First-principles data

formula & space group & case & measured & theory & remark & atomic volume [Å³ per atom] \\
\hline
TiWO$_5$ & I4mm, no. 107 & P = 6 GPa & - & DFT-PBE & - & 17.0 \\
GaAlPSb & Pmm2, no. 25 & - & - & PET-OMat-S (machine-learned potential) & - & 25.2 \\
Sn$_4$Cd$_2$Se$_3$Te$_3$ & P2/m, no. 10 & P = 4 GPa & - & DFT-PBEsol & - & 25.6 \\
Pt$_5$InAs & P4/mmm, no. 123 & - & - & DFT-PBE & - & 16.8 \\
Y2InN3 & C2/c & - & - & PET-OMat-S (machine-learned potential) & - & 14.2 \\
PbAs$_2$S$_4$ & Pnma, no. 62 & -0.75% strain applied along the [001] axis & unstrained PbAs2S4 (Pnma): volume = 23.16 Å³/atom (diffraction) & PET-MAD-S 1.6 (machine-learned potential) & - & 23.8 \\
MgZn$_4$SeTe$_4$ & Imm2, no. 44 & +2.4% strain applied along the [001] axis & - & PET-MAD-S 1.6+D3(BJ) (machine-learned potential) & - & 27.9 \\
cubic perovskite potassium trifluoronickelate & Pm$\bar{3}$m, no. 221 & -3% equibiaxial strain in (001) & - & DFT-PBE & - & 12.9 \\
vanadyl trifluoride & P2$_1$/c, no. 14 & +1.5% equibiaxial strain in (010) & unstrained VOF3 (P21/c): volume = 13.02 Å³/atom (183 K, diffraction) & PET-OMat-S+D3(BJ) (machine-learned potential) & - & 14.1 \\
Al$_4$PAs$_2$Sb & Pm, no. 6 & - & - & DFT-PBEsol & - & 23.7 \\
Ga2AlN3 & P3m1 & -1% biaxial strain in the (11-20) plane & - & PET-OMAD-S (machine-learned potential) & - & 10.9 \\
SrCaCu$_2$O$_4$ & P4/mmm, no. 123 & - & - & DFT-PBEsol & - & 12.3 \\
LaAg2In & Fm-3m & -1.5% biaxial strain in the (110) plane & unstrained LaAg2In (Fm-3m): volume = 22.90 Å³/atom (diffraction) & vdW-DF-C09 & - & 22.2 \\
HfZr3S8 & Cmmm & - & - & MACE-MPA-0 (machine-learned potential) & doubtful: it relaxed to a cell whose proportions differ from the given one's by over 8% & 20.4 \\
AgScF4 & P4/mmm & at 4 GPa & - & DFT (LDA) & - & 15.1 \\
SiSn & R3m & - & - & DFT-PBEsol & - & 26.9 \\
Li$_2$TaVO$_6$ & R3, no. 146 & - & - & DFT-PBEsol & - & 9.9 \\
SnMoS$_4$ & P$\bar{6}$m2, no. 187 & +0.75% equibiaxial strain in (0001) & - & PET-MAD-S 1.6+D3(BJ) (machine-learned potential) & - & 20.3 \\
Mn$_2$SeTe & R$\bar{3}$m, no. 166 & - & - & DFT-PBEsol & - & 20.4 \\
diamond cubic Si & Fd-3m & - & volume = 20.02 Å³/atom (diffraction) & DFT-PBE & - & 20.5 \\
AsGa$_2$AlN$_4$ & P$\bar{4}$m2, no. 115 & P = 12 GPa & - & DFT (LDA) & - & 11.1 \\
TiMoC & R3m, no. 160 & - & - & SevenNet-0 (machine-learned potential) & - & 12.7 \\
Sn3Pb3C4Ge2 & P3m1 & - & - & rev-vdW-DF2 & - & 21.8 \\
Hf2CoIr3Si4 & C222 & - & - & DFT-PBE & - & 15.1 \\